Computed values

[r²SCAN] SnSe, nanosheet, isotropic in-plane strain of +1% (remark: doubtful: it relaxed to a cell whose proportions differ from the given one's by over 8%): theoretical smallest direct gap = 1.773 eV
[HSE06@PBE] β-tridymite SiO2 (No. 194), under uniaxial strain of +0.8% in the [0001] direction: theoretical smallest direct gap = 7.128 eV [experiment: unstrained SiO2 (P42/mnm): optical gap 8.75 eV (single crystal, 290 K, optical absorption threshold)]
[r²SCAN] Hf3SnO8 (No. 215): theoretical smallest direct gap = 4.749 eV
[PBEsol] thortveitite (Sc2Si2O7) (No. 12): theoretical smallest direct gap = 4.558 eV
[r²SCAN] zinc-blende CdTe: theoretical smallest direct gap = 1.180 eV [experiment: band gap 1.5 eV (zinc blende)]
[PBE] Al3P2As (No. 156), under uniaxial strain of -1% in the [0001] direction: theoretical smallest direct gap = 1.718 eV
[PBE0@PBE] Li2ZrMoO6 (No. 146): theoretical smallest direct gap = 5.303 eV
[LDA (VWN)] Y3Sc2InN6 (P3m1), +1% biaxial strain in the (0001) plane: theoretical smallest direct gap = 1.028 eV
[PBE] alpha-HAlO2: theoretical smallest direct gap = 5.750 eV
[GLLB-SC] W2TeO9 (No. 65), under 5 GPa: theoretical smallest direct gap = 2.854 eV
[PBE0] LaTaO4 (P2/c), +1% uniaxial strain along [001], other dimensions held: theoretical smallest direct gap = 6.565 eV
[PBEsol] KNa2SbI6 (No. 83): theoretical smallest direct gap = 0.408 eV
[revPBE+D3] Ag2InGaSe4 (No. 82), +1.2% (110) biaxial strain: theoretical smallest direct gap = 0.360 eV [experiment: unstrained AgGa0.5In0.5Se2 (alloy, I-42d): band gap 1.4 eV (optical transmission edge)]
[LDA] cooperite (PtS), +2% (001) biaxial strain: theoretical smallest direct gap = 0.451 eV [experiment: unstrained PtS (P42/mmc): optical gap 0.8 eV (300 K, direct)]
[PBE+D3(BJ)] A-La2O3, -3% (0001) biaxial strain: theoretical smallest direct gap = 3.945 eV [experiment: La2O3 (C-form, Ia-3): optical gap 5.6 eV (film, onset of strong absorption, UV absorption edge)]
[r²SCAN+D3(BJ)-ATM] CaSrTi2O6 (Amm2), -1% biaxial strain in the (001) plane: theoretical smallest direct gap = 2.885 eV
[HSE06] ordered Zr0.25Ti0.75O2 (No. 21), [100], [010] shear strain component = +1.2% (remark: doubtful: the cells may differ in a second way, such as a distortion that only some of them made, so their differences needn't come from the stated change): theoretical smallest direct gap = 3.784 eV
[PBE] ordered SnS0.5Se0.5, nanosheet: theoretical smallest direct gap = 1.311 eV
[HSE06] TiSiO4 (No. 65): theoretical smallest direct gap = 2.465 eV
[HSE06] ordered Al0.5Ga0.5N (No. 156): theoretical smallest direct gap = 4.012 eV
[B3LYP] wurtzite InN: theoretical smallest direct gap = 1.002 eV [experiment: band gap 0.7 eV (300 K, direct)]
[PBE] Y6GaAlN8 (No. 156), lattice fixed to that of In6GaAlN8: theoretical smallest direct gap = 1.324 eV
[mBJ] TlHClF (No. 46): theoretical smallest direct gap = 4.081 eV
[HSE06] ordered ZnSe0.8Te0.2 (No. 119): theoretical smallest direct gap = 1.951 eV